r2SCAN predicts that MgCd₂ZnSe₄ (Pm) has a theoretical largest Eg near the Fermi energy of 1.619 eV and a theoretical energy of the lowest unoccupied state relative to the highest occupied state of 1.619 eV. r2SCAN+D3(BJ) predicts that Sc₄In₃AlN₈ (R3m) has a theoretical largest Eg near the Fermi energy of 1.447 eV and a theoretical energy of the lowest unoccupied state relative to the highest occupied state of 1.447 eV. HSE06 gives neutral interstitial H (Hᵢ) in Cd₂HgZn₃Se₆ (P3m1) (36-atom host supercell) a theoretical largest Eg near the Fermi energy of 0.682 eV and a theoretical energy of the lowest unoccupied state relative to the highest occupied state of 0.000 eV. r2SCAN predicts that MgSnFeF6 (C2) has a theoretical largest Eg near the Fermi energy of 1.807 eV and a theoretical energy of the lowest unoccupied state relative to the highest occupied state of 1.413 eV. PBEsol predicts that neutral Ga on the Al site (GaAl) (site 2 of 4) in InGaAl₄As₆ (Pm) (24-atom host supercell) has a theoretical largest Eg near the Fermi energy of 0.864 eV and a theoretical energy of the lowest unoccupied state relative to the highest occupied state of 0.864 eV. revTPSS predicts that LaScB₂O₆ (R3̄) has a theoretical largest Eg near the Fermi energy of 4.953 eV and a theoretical energy of the lowest unoccupied state relative to the highest occupied state of 4.953 eV. HSE06 predicts that a F dopant on an O site (FO) (2-fold site) in BiO₂ (bismuth dioxide) (Pnna) (1 out of 32) has a theoretical largest Eg near the Fermi energy of 1.707 eV and a theoretical energy of the lowest unoccupied state relative to the highest occupied state of 0.000 eV. Experimentally, undoped BiO2 (C2/c) has an optical gap of 2.0 eV (at an unstated temperature). HSE06 predicts that a Se dopant on a Cu site (SeCu) (site 2 of 2) in BaCu₃O₄ (Cmmm) (1 out of 12) (remark: doubtful) has a theoretical largest Eg near the Fermi energy of 1.940 eV, a theoretical energy of the lowest unoccupied state relative to the highest occupied state of 1.940 eV, a total magnetic moment per cell of 3 Bohr magnetons and a maximum local spin moment of 0.663 Bohr magnetons.